DFT results

Calculations on Ga3Al3TeSe2S3 [P31m] with rVV10 yield a cell volume per atom of 25 Å³/atom.

Calculations on Mg2ScSn [P4/mmm] (at 2 GPa) with PET-OMAD-S (machine-learned potential) yield a cell volume per atom of 20 Å³/atom.

Calculations on In3AlN3P [P3m1] with SevenNet-0 (machine-learned potential) yield a cell volume per atom of 17 Å³/atom.

Calculations on Ga3In2P4Sb [Cm] with SevenNet-0 (machine-learned potential) yield a cell volume per atom of 24 Å³/atom.

With DFT (PBEsol), we obtain for CaZrSb2 [Cm] a cell volume per atom of 28 Å³/atom.

Calculations on ZnIn2GeN4 [I-42m] with DFT (r2SCAN) yield a cell volume per atom of 13 Å³/atom.

Calculations on Cu3Zn2Al [Cmmm] with SOGGA yield a cell volume per atom of 12 Å³/atom.

Calculations on MoCl6 [P-31m] (at 1.5 GPa) with DFT-LDA yield a cell volume per atom of 21 Å³/atom.

With MACE-MPA-0 (machine-learned potential), we obtain for ZrPtPdAu [Pmmm] a cell volume per atom of 17 Å³/atom.

With MACE-MPA-0 (machine-learned potential), we obtain for CrNi5 [Cmmm] a cell volume per atom of 11 Å³/atom.

With rev-vdW-DF2, we obtain for moncheite (PtTe2) a cell volume per atom of 25 Å³/atom. When it is measured, the volume is 24.43 Å³/atom (diffraction).

With DFT (r2SCAN), we obtain for InAl2NAs2 [Cm] (at 12 GPa) a cell volume per atom of 17 Å³/atom.

With DFT (r2SCAN), we obtain for Nb3Ru [Fm-3m] (at 10 GPa) a cell volume per atom of 16 Å³/atom.

With TM, we obtain for SrO [P6_3/mmc] (starting from the P63/mmc structure) a cell volume per atom of 20 Å³/atom. Experimentally, SrO (Fm-3m) has a volume of 17.18 Å³/atom (diffraction).

Calculations on Zr6Al2P [P-62m] with r2SCAN+D3(BJ) yield a cell volume per atom of 20 Å³/atom.

Calculations on Pt3Pd [Cmmm] with r2SCAN-L yield a cell volume per atom of 16 Å³/atom.